| compound | space group | case | theory | remark | result | experimental value |
|---|---|---|---|---|---|---|
| V2Mo13 | P-1 | (001) surface, 12.7 Å film | DFT (r2SCAN) | - | surface formation energy 3.46 J/m² | - |
| ordered Sc0.6Ga0.2Al0.2N(010) surface | Imm2 | slab thickness = 6.6 Å | hybrid DFT (HSE06) | - | surface formation energy 1.13 J/m² | - |
| Ba3 La1 S4(110) surface | P2/c | slab thickness = 11.1 Å | vdW-DF3-opt1 | - | electron work function 1.87 eV | - |
| ordered Sn0.5Si1.5GeC | P3m1 | - | DFT (PBEsol) | - | mean density of states in a window of roughly ±0.4 eV centred on E_F 0.144 states/eV per atom | - |
| Rh1 V7 | I4/mmm | Zr on the vanadium site (Zr_V) (next to 1 Rh and 13 V), 1 of 28 replaced | MS1 | doubtful: it includes the strain energy of another functional's geometry | ΔE_sub 1.51 eV | - |
| Mn5 Te6 | R-3 | - | DFT (PBEsol) | - | calculated bandgap energy 0.00 eV | - |
| B2 Ir1 Ta2 | P4/mbm | neutral Ir vacancy (V_Ir), relative to the pure elements, supercell of 30 atoms | DFT (r2SCAN) | - | defect formation enthalpy ΔH_f 3.32 eV | - |
| Ba1 In2 Ir1 Pd1 | P4/nmm | - | DFT (PBEsol) | - | mean atomic volume 23.5 Å³ per atom | - |
| Mo1 Ni1 P1(001) surface | Pnma | slab thickness = 10.4 Å | PET-OMat-S (machine-learned potential) | - | surface formation energy 2.00 J/m² | - |
| Br1 Cl1 Zr1 | R3m | atomically thin sheet, 1 layer thick | r2SCAN+D3(BJ) | doubtful | electron affinity χ 3.08 eV | - |
| ordered HfS1.25Se0.75 | P3m1 | Sc on the Hf site (Sc_Hf) (site 2 of 4), 1 of 12 replaced | MACE-MPA-0+D3(BJ) (machine-learned potential) | - | ΔE_sub 0.10 eV | - |
| Al2 La1 Pd5 | I4/mmm | - | mTASK | - | mean density of states in a window of roughly ±0.2 eV centred on E_F 0.260 states/eV per atom | - |
| Bi2 Mn2 Ra1 | I4/mmm | neutral Bi-on-Mn antisite (Bi_Mn), relative to the pure elements, supercell of 25 atoms | DFT (r2SCAN) | doubtful: it includes the strain energy of another functional's geometry | defect formation enthalpy ΔH_f 2.34 eV | - |
| Mg3YCu3 | P63/m | - | HISS | - | calculated bandgap energy 0.00 eV | - |
| C1 Si3(11-20) surface | P-6m2 | slab thickness = 5.1 Å | DFT (r2SCAN) | doubtful | mean density of states in a window of roughly ±0.2 eV centred on E_F 0.302 states/eV per atom | - |
| Li1 O3 Ru1(100) surface | Pnma | slab thickness = 10.3 Å | DFT (PBEsol) | - | electron work function 5.08 eV | - |
| Pb3 Yb1(111) surface | Pm-3m | slab thickness = 5.6 Å | hybrid DFT (HSE06) | doubtful: it includes the strain energy of another functional's geometry | surface formation energy 0.46 J/m² | - |
| Ag2 Ba1 S4 V1(010) surface | I222 | slab thickness = 7.0 Å | DFT (PBEsol) | - | mean density of states in a window of roughly ±0.2 eV centred on E_F 0.414 states/eV per atom; degree of spin polarisation around E_F 99.89 %; maximum local spin moment 0.867 μ_B | - |
| Ni2Pd4AgBi | P4/mmm | - | DFT (r2SCAN) | - | net magnetic moment μ 0.18 μ_B/atom | - |
| Hf1 Ni1 Sc1(001) surface | Pnma | slab thickness = 7.6 Å | r2SCAN+rVV10 | - | electron work function 3.07 eV | - |
| tungsten(IV) selenide (WSe2) | - | In on the W site (In_W) in a sheet, 1 of 12 replaced | r2SCAN+D3(BJ) | - | total magnetization of the cell 3 μ_B; maximum local spin moment 0.346 μ_B | - |
| Ba1 P2 Sr1 Zn1 | Cmc21 | - | BLYP | - | calculated bandgap energy 0.79 eV | - |
| NbMo5Pt2 | P-4m2 | Zn substituting for Pt, 1 in 8 | DFT (r2SCAN) | - | unit cell dimension a 5.005 Å; cell parameter along the c axis 5.016 Å; ⟨d⟩ from the doped site to its 12 NNs 2.766 Å; volume change per atom -0.435 % | - |
| Fe1 Nb3 Zr2 | R-3m | - | hybrid DFT (HSE06) | - | calculated bandgap energy 0.00 eV | - |
| Ag1 C1 N1 O1 | P21/m | atomically thin sheet, 1 layer thick | rVV10 | - | ionization potential 7.24 eV | - |
| La-438 (La4Ni3O8) | I4/mmm | - | DFT (r2SCAN) | doubtful: two programs disagree under PBEsol | mean density of states in a window of roughly ±0.4 eV centred on E_F 0.192 states/eV per atom | - |
| Ba1 Hf1 N4 W1(110) surface | P21/m | slab thickness = 7.9 Å | hybrid DFT (HSE06) | - | mean nearest-neighbour distance 1.997 Å; vertical distance between the film's topmost and bottommost nuclei 7.586 Å; minimum nearest-neighbour distance 1.803 Å | - |
| ordered In0.375Ga0.625Sb | P3m1 | neutral In vacancy (V_In) (site 3 of 3), periodic cell with 48 atoms | HISS | doubtful | total magnetization of the cell 1 μ_B; maximum local spin moment 0.088 μ_B | - |
| ordered ZnS0.25Te0.75 | I-42m | - | SOGGA | - | conduction-band effective mass 0.09 mₑ | - |
| Cu2 Fe1 Pt1 | I-4m2 | - | DFT (PBEsol) | - | net magnetic moment μ 0.83 μ_B/atom | - |
| Au1 Rh2 Ti3 | P4/mmm | Nb on the Ti site (Nb_Ti) (next to 8 Rh and 4 Ti), 1 of 12 replaced | DFT (r2SCAN) | doubtful | ΔE_sub 1.20 eV | - |
| nickel orthovanadate (Ni3V2O8) | Cmce | - | optPBE-vdW | - | maximum local spin moment 1.504 μ_B | ordered moment = 2.28 μB (single crystal, for Ni, 0.1 K, single-crystal neutron diffraction) |